Q: What does GGA-PBEsol give for TaIr in #62?
A: The intrinsic resistivity at 300 K is 51.2 μΩ cm.

Task: estimate the r²SCAN result for SrPd₂Sb in #166.
Answer: intrinsic resistivity at 300 K 22.6 μΩ cm

Q: What does GGA-PBEsol give for TiCu2Al in P63/mmc?
A: The intrinsic resistivity at 300 K is 28.5 μΩ cm.

Task: estimate the r²SCAN result for TiHfIr₂ in #123.
Answer: intrinsic resistivity at 300 K 24.0 μΩ cm

Q: What does r²SCAN give for Hf₂Ge in #140 (+3% [100] uniaxial strain)?
A: The intrinsic resistivity at 300 K is 24.9 μΩ cm.
Experimentally, unstrained Hf2Ge (I4/mcm) has a resistivity of 40 μΩ cm (polycrystal, 293 K, four-probe).

Task: estimate the r²SCAN result for ZnY2 in P4/mmm.
Answer: intrinsic resistivity at 300 K 106.3 μΩ cm

Q: What does GGA-PBEsol give for TaNbInC in #164?
A: The intrinsic resistivity at 300 K is 20.7 μΩ cm.

Task: estimate the GGA-PBEsol result for Ca₂AuZn₂ in #71.
Answer: intrinsic resistivity at 300 K 18.2 μΩ cm

Q: What does r²SCAN give for ZrHf₃C₄ in #47?
A: The intrinsic resistivity at 300 K is 15.0 μΩ cm.

Task: estimate the GGA-PBEsol result for RhIn₂ in #140.
Answer: intrinsic resistivity at 300 K 13.1 μΩ cm

Task: estimate the GGA-PBEsol result for ScAl2Si in I-4m2.
Answer: intrinsic resistivity at 300 K 12.9 μΩ cm

Q: What does r²SCAN give for TaNb₅N₃ in #8?
A: The intrinsic resistivity at 300 K is 34.3 μΩ cm.

Task: estimate the r²SCAN result for BaY₂S₃ in #164.
Answer: intrinsic resistivity at 300 K 28.0 μΩ cm

Q: What does r²SCAN give for BaNiRhGe2 in I-4m2?
A: The intrinsic resistivity at 300 K is 44.7 μΩ cm.

Q: What does r²SCAN give for LaPtGe2Si in I4mm (on the lattice of LaNiGe2Si)?
A: The intrinsic resistivity at 300 K is 17.3 μΩ cm.

Task: estimate the GGA-PBEsol result for CaHfSb in #129.
Answer: intrinsic resistivity at 300 K 23.9 μΩ cm

Task: estimate the r²SCAN result for HfAu2 in I4/mmm (remark: doubtful).
Answer: intrinsic resistivity at 300 K 52.9 μΩ cm

Q: What does r²SCAN give for Pd3Se2 in R32?
A: The intrinsic resistivity at 300 K is 26.1 μΩ cm.

Task: estimate the r²SCAN result for fluorite-type lanthanum dihydride in #225.
Answer: intrinsic resistivity at 300 K 21.6 μΩ cm
In experiments on it, the resistivity is 30 μΩ cm (295 K).

Task: estimate the GGA-PBEsol result for Ca2Pd in I4/mcm.
Answer: intrinsic resistivity at 300 K 13.5 μΩ cm

Q: What does r²SCAN give for AuIn₂ in #140?
A: The intrinsic resistivity at 300 K is 17.5 μΩ cm.
As measured, AuIn2 (Fm-3m) has a resistivity of 6.3 μΩ cm (273 K).

Q: What does r²SCAN give for V₃WAl₂C₂ in #156?
A: The intrinsic resistivity at 300 K is 20.3 μΩ cm.

Q: What does GGA-PBEsol give for Y₂CoGe₃ in #8?
A: The intrinsic resistivity at 300 K is 80.6 μΩ cm.

Q: What does GGA-PBEsol give for MoCu₂Ag in #123?
A: The intrinsic resistivity at 300 K is 11.7 μΩ cm.